Calculated properties

Within HISS, Ti3MgN2 (P63/mmc, No. 194) is found to have a near-Fermi-level density of states (DOS, window half-width ≈ 0.4 eV) of 0.324 states/eV per atom.
Ba3FeBi2O9 (P-3m1, No. 164) was studied in HSE06, where its E_f equals -1.87 eV per atom.
Within GFN1-xTB (tight binding), w-BN (P63mc) (-2.4% uniaxial strain along [1-100]) is found to have a volume of 5.8 Å3/atom. Experimentally, unstrained BN (F-43m) has a volume of 5.91 Å³/atom (diffraction).
Mg2HgZnTe4 (Pmm2) (+1.6% biaxial strain in the (100) plane) was studied in LDA, where its calculated lowest direct band-gap energy E_dir equals 0.827 eV.
TaAu (P4/mmm, No. 123) was studied in r2SCAN, where its volume equals 17.3 Å3/atom.
β-Ga2Se3 (Cc, No. 9) (+0.8% biaxial strain in the (001) plane) was studied in LDA, where its volume equals 24.2 Å3/atom. As measured, unstrained Ga2Se3 (Cc) has a volume of 24.56 Å³/atom (diffraction).
rhombohedral Bi (R-3m, No. 166) (-1.6% biaxial strain in the (11-20) plane) was studied in HSE06, where its volume equals 35.2 Å3/atom. Experiment gives unstrained Bi (R-3m) a volume of 35.07 Å³/atom (78 K, diffraction).
BaSr3Ni4Si4 (I4mm, No. 107) was studied in MACE-MPA-0 (machine-learned potential), where its shear sound speed (polycrystalline) equals 2.217 km s⁻¹ and its Θ_D (elastic) equals 255.8 K.
Within DD-PBE0, Al2TeSe4 (I4/m) (at 1 GPa) is found to have a calculated band gap of 2.07 eV.
Within r2SCAN, TiNbVW (F-43m, No. 216) (at 3 GPa) is found to have a volume of 15.6 Å3/atom.
Within PBEsol, Hf2Ru6B (Fm-3m, No. 225) (on the lattice of Nb2Ru6B) is found to have an electron-phonon coupling parameter of 0.936 and a mean free path l_e of conduction electrons at room temperature of 3.140 nm.
CaYAgZn (F-43m, No. 216) was studied in r2SCAN, where its E_f equals -0.30 eV per atom.
Within PET-OMat-S (machine-learned potential), Pb4CdSTe4 (R3m, No. 160) (+1.2% shear strain between [11-20] and [1-100]) (remark: without LO-TO splitting) is found to have an ω_max(Γ) of 182 cm-1.
Within DD-RSH-CAM, beta-cristobalite SiO2 (I-42d) (+3% biaxial strain in the (100) plane) is found to have a calculated lowest direct band-gap energy E_dir of 10.86 eV. In the lab, unstrained SiO2 (P42/mnm) shows an optical gap of 8.75 eV (single crystal, 290 K, optical absorption threshold).
Within MACE-MPA-0 (machine-learned potential), KRb3AuICl2 (Pm, No. 6) is found to have a shear modulus (VRH average) of 6.49 GPa, a Hill-averaged Young's modulus of 16.78 GPa, a highest Gamma-point phonon wavenumber of the calculated cell of 121.5 cm-1, a mixing energy relative to Rb4AuICl2 and K4AuICl2 in the P2/m structure of -0.267 meV per atom, a Voigt-Reuss-Hill Poisson ratio ν_VRH of 0.293 and a longitudinal wave velocity of the polycrystalline aggregate of 2.507 km s⁻¹.
Within r2SCAN, LaTaSi3 (P63/mmc) is found to have a cell length a of 6.210 Å, a lattice constant c of 5.804 Å, a D_calc of 6.923 g/cm^3 and a mean nearest-neighbour distance of 2.600 Å.